Computed values

## BaCo2Si2 [I4/mmm]
DFT-PBE results
density ρ: 5.50 g/cm³
energy above the convex hull of competing phases: 36 meV per atom
cohesive energy: 4.68 eV/atom
D(E_F): 0.34 per eV per atom

## TiC on 2.1 nm HfO2 and 0.7 nm SiO2, cap plane with 2 Al, oxygen plane with 3 vacant, contact plane with 4 vacant, second plane with 3 N and 1 O
DFT-PBE results
work of separation W_sep: 7.47 J/m2

## Cs3I9Rh2 [P-3m1]
DFT-HSE06 results
theoretical electronic band gap: 0.84 eV

## Ru2Si2Th [I4/mmm]
DFT-PBE results
net spin moment: 0.00 μB per atom

## Al2O3: α-Al2O3 with 1 Hf added, and 1 Al and 2 O removed, in charge state +1, structure 2afea4
DFT-r2SCAN results
energy relative to the starting structure: -0.35 eV

## B2CeRh3 [P6/mmm]
DFT-r2SCAN results
cell volume per atom: 13.3 Å3/atom
expt.: volume = 13.30 Å³/atom (diffraction)

## Ge-containing Si(001) at −1% strain in equilibrium with a reservoir of As at Δμ = −0.3 eV
Our DFT code (LDA) results
surface free energy γ_s: 0.704 J/m2
Δμ at which the surface clears: -0.947 eV
chemical-potential margin to the nearest phase boundary: 0.65 eV

## CsLi4Pb2Cl13 [P1]
r2SCAN+rVV10 results
heat of formation: -1.55 eV/atom

## HgThV2O8 [I-4m2]
r2SCAN+rVV10 results
heat of formation: -2.64 eV/atom

## Pd(100)|MgO|NiO|MgO at −0.68% strain
Our DFT code (r2SCAN) results
work function: 3.29 eV
ordering energy E_ord: 83.4 meV
stress in the film: -21.7 N/m
work of separation W_sep: 1.02 J/m2

## PPtRa [P2_13]
DFT-r2SCAN results
heat of formation: -1.11 eV/atom

## Rh8Sn13Te12 [R-3], (10-11) face
RPBE results
ΔE_CO* (RPBE): -1.49 eV

## Ga2La [P6/mmm]
DFT-r2SCAN results
net spin moment: 0.00 μB per atom

## Al3InP4 with a thickness of 1.25 µm and a doping concentration of 1 × 10¹⁵ cm⁻³
golden-rule ionisation rates on PBE orbitals with energies matched to HSE06 results
threshold for impact ionisation by electrons: 3.80 eV

## NiRhBi2 [P-3m1], (10-11) surface, no spin
DFT-r2SCAN results
specific surface energy: 0.61 J/m2

## O6PbSb2 [P-31m]
DFT-r2SCAN results
theoretical electronic band gap: 2.61 eV
expt.: optical gap = 3.54 eV (taking the edge as indirect, at an unstated temperature, by diffuse reflectance, on a powder)

## CEu2O5 [C2]
DFT-r2SCAN results
remark: the magnetic order is undecided
net spin moment: 1.50 μB per atom

## BaH5LiNa2 [I4/mcm]
DFT-r2SCAN results
net spin moment: 0.00 μB per atom

## O5SiW [Cc]
DFT-HSE06 results
theoretical smallest direct gap: 4.66 eV

## Cr3Li5O7 [P2_1/m]
DFT-r2SCAN results
cell volume per atom: 8.5 Å3/atom

## LuPoRh [F-43m]
r2SCAN+rVV10 results
density ρ: 11.64 g/cm³
energy above the convex hull of competing phases: -18 meV per atom
cohesive energy: 5.23 eV/atom
D(E_F): 0.05 per eV per atom

## CaLaSi [P6_3/mmc]
DFT-r2SCAN results
density ρ: 4.21 g/cm³
cohesive energy: 4.02 eV/atom
D(E_F): 0.618 per eV per atom

## GaN: GaN with 1 C, 1 Mg and 1 H added, and 1 Ga and 1 N removed, in charge state −1, structure 1d1ef4
Our DFT code (PBEsol) results
energy relative to the starting structure: -1.64 eV

## AlK5S4 [I222]
DFT-HSE06 results
theoretical electronic band gap: 3.33 eV

## chalcopyrite As2SiZn
DFT-HSE06 results
net spin moment: 0.00 μB per atom

## Al2Ge2KRb [P4mm], (001) face
DFT-r2SCAN results
specific surface energy: 0.08 J/m2

## Te3Zr [P2_1/m]
rev-vdW-DF2 results
heat of formation: -0.72 eV/atom

## Au3NTh [P4/nmm]
DFT-r2SCAN results
net spin moment: 0.00 μB per atom

## B2Nb3 [P4/mbm], (110) face
DFT-PBE results
specific surface energy: 3.29 J/m2

## GeO5Sr3 [P4/ncc]
DFT-HSE06 results
theoretical smallest direct gap: 4.63 eV

## CeSi2Zr [P2_1/m]
DFT-r2SCAN results
heat of formation: -0.81 eV/atom

## cation-initiated In2PSb on InAs under +0.1% strain
VASP (LAK) results
remark: positive if it keeps its carrier in the second material
valence band edge offset: -0.367 eV
ΔE_c: 0.236 eV